Calculated properties

Task: estimate the PBEsol result for substitutional Sb on the Sn site in zinc-blende Sn<sub>0.5</sub>Ge<sub>0.5</sub> (1 of 16 replaced).
Answer: cell length a 6.139 Å, ⟨d<sub>NN</sub>⟩ (dopant site, 4-fold coordination) 2.695 Å and ΔV<sub>atom</sub>/V<sub>atom</sub> 0.915 %

Q: What does LDA give for a 2D form of ordered W<sub>0.5</sub>Mo<sub>0.5</sub>S<sub>2</sub> [Cm] (1 layer thick) (remark: doubtful)?
A: The electron band mass is 0.44 m_0.

Task: estimate the PBEsol result for ordered In<sub>0.5</sub>Ga<sub>0.5</sub>Se<sub>0.5</sub>Te<sub>0.5</sub> [C2].
Answer: hole conductivity effective mass (directional harmonic mean) 0.436 m_0

Task: estimate the MACE-MPA-0 (machine-learned potential) result for FeCoMn<sub>2</sub> intermetallic [F-43m].
Answer: average volume per atom 11.1 Å³ per atom

Q: What does PBEsol give for the (001) surface of PdNi2 [C2/c] (10.5 Å film)?
A: The surface energy γ is 1.92 J/m2.

Task: estimate the PBEsol result for the (010) surface of Co4SiGe3 [Cm] (3.6 Å film).
Answer: average nearest-neighbor distance ⟨d<sub>NN</sub>⟩ 2.258 Å, extent of the slab's atomic coordinates along the surface normal 3.466 Å and minimum nearest-neighbour distance 2.191 Å

Task: estimate the PBE0@PBE result for a 2D form of CdTeMoO<sub>6</sub> [P-42<sub>1</sub>m] (1 layer thick).
Answer: ionization potential 9.33 eV

Q: What does r²SCAN+D3(BJ)-ATM give for hexagonal ZnIn<sub>2</sub>S<sub>4</sub> [P6<sub>3</sub>mc]?
A: The average volume per atom is 22.8 Å³ per atom.
As measured, it has a volume of 22.63 Å³/atom (diffraction).

Q: What does LDA give for HfTiSi4 [Amm2]?
A: The DOS within ~0.4 eV of E<sub>F</sub> is 0.266 states/eV per atom.

Task: estimate the SevenNet-l3i5+D3(BJ) (machine-learned potential) result for a 2D form of Bi<sub>2</sub>Te<sub>2</sub>S [R3m] (2 monolayers).
Answer: cleavage energy E<sub>cl</sub> 0.44 J/m2

Task: estimate the PBEsol result for a neutral Mo-on-Ru antisite (site 2 of 2) in ordered W<sub>0.5</sub>Mo<sub>0.5</sub>Ru<sub>3</sub> [P-6m2] (simulation box of 24 atoms).
Answer: DOS within ~0.4 eV of E<sub>F</sub> 0.918 states/eV per atom

Q: What does PBE+D3(BJ) give for In<sub>3</sub>PAsSb (100) [Imm2] (8.9 Å slab)?
A: The conduction band minimum below the vacuum level is 4.03 eV.